Calculated properties

Calculations on RuPtNiSi₆ [Imm2, no. 44] with MACE-MPA-0 (machine-learned potential) (remark: without LO-TO splitting) yield a maximum zone-center phonon frequency (no LO-TO splitting) of 351 1/cm.
Calculations on Sr2GaNbO6 [Fm-3m] with HSE06 hybrid DFT yield a calculated direct band gap of 4.910 eV. Experiment gives Sr2GaNbO6 (I4/m) a band gap of 3.8 eV (powder, diffuse reflectance).
With SevenNet-0 (machine-learned potential), we obtain for Hg2SeTe [P3m1] (+3% uniaxial strain along [11-20]) an E_strain of 1.555 meV per atom and a uniaxial stress (tension positive) of 0.499 GPa.
Calculations on HfZrSi2 [Pmc21] with DFT (PBEsol) yield a cell volume per atom of 17.0 Å³ per atom.
Calculations on In₃PSb₂ [P3m1, no. 156] with PET-MAD-S 1.6 (machine-learned potential) yield a C44 of 20.09 GPa.
Calculations on copper scandium oxide [P4/mmm, no. 123] with DFT (PBEsol) yield a DOS near E_F (about ±0.2 eV) of 0.284 states/eV per atom and a mean carrier speed at the Fermi energy of 5.414 10⁵ m/s.
With DFT (PBE), we obtain for RuWO₅ [I4mm, no. 107] (P = 3 GPa) a cell volume per atom of 16.9 Å³ per atom.
Calculations on BiSb₃Se₂Te₄ [Pm, no. 6] with HSE06@PBE yield a calculated E_g of 0.37 eV.
With MACE-MPA-0 (machine-learned potential), we obtain for In₄SbAs₃ [P4̄3m, no. 215] (ε_biax = +3% in the (001) plane, all other strains zero) an E_strain of 16.91 meV per atom and an avg. in-plane stress (+ = tension) of 2.724 GPa.
With PBE+D3(BJ), we obtain for AlB₃N₂P₂ [P3m1, no. 156] (biaxial ε_∥ = +2.4%, (0001) plane) (remark: doubtful) an E_strain of 20.45 meV per atom.
Calculations on RuCo [R3̄m, no. 166] with DFT (PBE) yield a theoretical density of 10.66 g/cm3, a mean distance to the closest neighbouring atom of 2.584 Å, a unit-cell edge length a of 2.621 Å, a c-axis length of 12.56 Å and an average nearest-neighbor distance at the 12-coordinate Ru site of 2.602 Å.
Calculations on Ge4Se3Te [Pm] (-3% biaxial strain in the (001) plane) with rev-vdW-DF2 yield a cell volume per atom of 23.5 Å³ per atom.
Calculations on BaTaPO2 [P4/mmm] with r2SCAN meta-GGA yield a cell volume per atom of 17.2 Å³ per atom.
With PBEsol+D3(BJ), we obtain for Al₄PAs₃ [Pmm2, no. 25] (biaxial ε_∥ = -0.8%, (001) plane) an electron band mass of 0.29 m₀.
Calculations on luzonite-type AlGa₃As₄ with GW (G₀W₀@PBE) yield a calculated direct band gap of 1.195 eV. When Ga0.75Al0.25As (alloy, F-43m) is measured, the band gap is 1.81 eV (film, 300 K, direct, reflectivity).
With mBJ, we obtain for Pb2TiSnO6 [P4/mmm] (remark: doubtful) an electron band mass of 0.95 m₀.
With PBE+U, we obtain for Na₂LiGdGa₈ [P6/mmm, no. 191] a ΔE_f of -0.27 eV/atom.
With PET-MAD-S 1.6 (machine-learned potential), we obtain for LaYF6 [P2/m] a ΔE_f of -4.42 eV/atom.
Calculations on YInGa2O6 [P-3m1] with SevenNet-l3i5+D3(BJ) (machine-learned potential) yield a bulk modulus B_0 of 166 GPa.
Calculations on HfRuNiSi₂ [I4̄m2, no. 119] with WC yield a DOS near E_F (about ±0.2 eV) of 0.451 states/eV per atom.
With LAK, we obtain for HfSiC₂ [P6₃mc, no. 186] (remark: doubtful: it includes the strain energy of another functional's geometry) a ΔE_f of -0.11 eV/atom.
With DFT (PBEsol), we obtain for Ge3Si [C2/m] a cell volume per atom of 22.0 Å³ per atom.
With DFT-LDA, we obtain for Al₈Se₇S [Pm, no. 6] a ΔE_f of -0.75 eV/atom.
Calculations on TaW₃Mo₂ [Cm, no. 8] (under uniaxial strain of -3% in the [010] direction) with EAM (force field) yield a cell volume per atom of 16.0 Å³ per atom.
With PET-MAD-S 1.6 (machine-learned potential), we obtain for V₃PdCu₃Zn [P4mm, no. 99] a bulk modulus B_0 of 151 GPa.
With DFT-LDA, we obtain for a sheet of H2FeO2 (+1% biaxial strain in its plane) a magnetic moment of 0.80 μB/atom.
With DFT-LDA, we obtain for Ba₂SrCaTi₄O₁₂ [I4/mmm, no. 139] (biaxial ε_∥ = +1%, (110) plane) a calculated direct band gap of 1.819 eV.
With PET-OMat-S (machine-learned potential), we obtain for Al₂SbAs [P3m1, no. 156] (remark: without LO-TO splitting) a maximum zone-center phonon frequency (no LO-TO splitting) of 343 1/cm.
Calculations on NbMoN₂ [Imm2, no. 44] (biaxial ε_∥ = -1.5%, (001) plane) with r2SCAN meta-GGA yield a maximum distance from Mo to its first-shell neighbors of 2.208 Å and an ε_⊥ (normal to the (001) plane) of 0.940 %.
Calculations on a sheet of TaAsCl (uniaxial strain of +1.6% parallel to the shortest primitive vector) with DFT (PBEsol) (remark: doubtful: the cells may differ in a second way, such as a distortion that only some of them made, so their differences needn't come from the stated change; without LO-TO splitting) yield a maximum zone-center phonon frequency (no LO-TO splitting) of 314 1/cm.
Calculations on BaSrHf2O6 [Pmm2] (+3.6% uniaxial strain along [001]) with DFT (PBE) yield a uniaxial stress (tension positive) of 6.928 GPa.
With DFT (PBE), we obtain for Ti₂Cl₃I₃ [Amm2, no. 38] a largest on-site spin moment of 0.000 μ_B.